First-principles data

Task: estimate the r²SCAN result for CaMn2P2 (P-3m1).
Answer: length of lattice vector a 3.885 angstrom, length of lattice vector c 6.808 angstrom, ρ_calc 3.954 g/cm3, ⟨d_NN⟩ 2.455 angstrom, shortest Mn–X distance (X in the first shell) 2.338 angstrom and longest Mn–neighbour distance in the first coordination sphere 2.356 angstrom
Experiment gives it a = 4.097, c = 6.847 Å (trigonal CaAl2Si2-type, 293 K, single crystal XRD).